DFT results

According to MACE-MPA-0 (machine-learned potential), the scandium titanium oxide Sc4TiO8 (C2/m, No. 12) (+1.5% biaxial strain in the (010) plane, other dimensions held) has an elastic strain energy of 4.596 meV atom⁻¹ and an avg. in-plane stress (+ = tension) of 3.792 GPa.

At the HSEsol level, the Ti-Fe-Zn compound Ti3Fe2Zn (P4/mmm, No. 123) shows a theoretical Eg of 0.0 eV.

At the DFT (r2SCAN) level, the cesium palladium platinum hydride Cs4PdPtH4 (Cmmm, No. 65) shows an a of 6.332 Å, a cell length b of 13.31 Å, a c of 6.333 Å, a density of 5.210 g/cm^3 and a mean nearest-neighbor separation of 2.269 Å.

At the DFT (LDA) level, 4H hexagonal Ag shows a DOS within ~0.2 eV of EF of 0.266 states/eV per atom and an average vF of 13.65 10⁵ m/s.

According to hybrid DFT (HSE06), Pt2PdSn (P4/mmm) has a DOS within ~0.4 eV of EF of 0.201 states/eV per atom.

According to DFT (r2SCAN), Pd3Se2 (R32) (at 5 GPa) has a volume per atom of 18 Å3/atom.

According to PET-OMat-S (machine-learned potential), the zinc tin sulfide Zn3SnS4 (I-42m, No. 121) (remark: without LO-TO splitting) has a highest optical phonon frequency at Γ of 290 cm-1.

According to DFT-PBEsol, MgIn3 (Fmmm) has a volume per atom of 24 Å3/atom.

According to r2SCAN+D3(BJ), TaTe2H (R3m, No. 160) has a softest optical mode frequency at q = 0 (negative if unstable) of 113.0 cm-1.

According to DFT-PBEsol, the potassium aluminum telluride KAlTe2 (I-42d, No. 122) (remark: without LO-TO splitting) has a highest optical phonon frequency at Γ of 332 cm-1.

At the PET-OMat-S (machine-learned potential) level, ScGe2TaO8 (I-4m2) (remark: without LO-TO splitting) shows a highest optical phonon frequency at Γ of 879 cm-1.

According to PBE0, the tin lead telluride SnPb3Te4 (Pm-3m, No. 221) has a theoretical Eg of 1.2 eV.

At the r2SCAN+D3(BJ) level, Sn2PtS3Se3 (P3m1, No. 156) (-2.4% uniaxial strain along [0001]) (remark: without LO-TO splitting) shows a highest optical phonon frequency at Γ of 336 cm-1.

At the HSE06+D3(BJ) level, the magnesium vanadium fluoride MgV2F6 (C2/m, No. 12) (remark: not the ground state) shows a magnetization M of 0.7 μ_B/atom.

According to DFT (LDA), the potassium lithium sulfide KLiS (P4/nmm, No. 129) has a volume per atom of 20 Å3/atom.

According to rVV10, Mo2TiS3Se3 (R3, No. 146) has a DOS within ~0.2 eV of EF of 0.513 states/eV per atom.

According to MACE-MPA-0 (machine-learned potential), the molybdenum tin nitride Mo2SnN (P6_3/mmc, No. 194) has a heat of formation of 0.0 eV per atom.

According to DFT (r2SCAN), ordered WGe0.5Si1.5 (Cm, No. 8) has a bulk resistivity at room temperature of 12 μΩ-cm.

According to DFT-PBEsol, Ba3GeS3O2 (Cmm2, No. 35) has a highest Gamma-point phonon wavenumber of the calculated cell of 653.8 cm-1.

At the DFT (r2SCAN) level, ZnSe (Fm-3m) (+3% biaxial strain in the (001) plane) (remark: without LO-TO splitting) shows a highest optical phonon frequency at Γ of 121 cm-1. In the lab, unstrained ZnSe (zinc blende, F-43m) shows a highest zone-centre phonon of 205 cm⁻¹ (powder, 300 K, Raman scattering).

At the hybrid DFT (HSE06) level, ordered ScAl0.5Ga0.5 (Fm-3m, No. 225) shows a softest optical mode frequency at q = 0 (negative if unstable) of 183.3 cm-1.

At the DFT-PBEsol level, the Mg-Au-Ag compound Mg2AuAg (Fm-3m, No. 225) (started as I4/mmm) shows a bulk resistivity at room temperature of 5 μΩ-cm.

According to r2SCAN+rVV10, h-BN (P6_3/mmc, No. 194) (+3% shear strain between [11-20] and [1-100]) has an elastic strain energy of 8.999 meV atom⁻¹ and a shearing stress of 10.88 GPa.

At the DFT (r2SCAN) level, the lead titanium selenide PbTiSe3 (P4mm, No. 99) shows a volume per atom of 29 Å3/atom.